Zn3(AsO4)2 (P21/c): theory against experiment

Volume. Calculations give 12.28 Å³/atom with r2SCAN meta-GGA and 12.12 Å³/atom with r2SCAN+rVV10. In the lab it is 11.87 Å³/atom (diffraction).